DFT results

According to GGA-PBE, ZrHfY2O7 (space group Cm, No. 8) has an E_f of -3.4 eV atom⁻¹.

According to GGA-PBE, NbTi2N3 (space group Immm, No. 71) has a longest N bond length in the first coordination shell of 2.203 Å.

According to GGA-PBEsol, GaP (space group R-3m, No. 166) (+1.2% (0001) biaxial strain) (remark: without LO-TO splitting) has an ω_max(Γ) of 454 1/cm. When unstrained GaP (F-43m) is measured, the highest zone-centre phonon is 364.2 cm⁻¹ (far-infrared ellipsometry).

According to MS2, WIr2TaO8 (space group Cmm2, No. 35) has a density of states N(E) averaged over approximately E_F ± 0.4 eV of 0.270 states/eV per atom.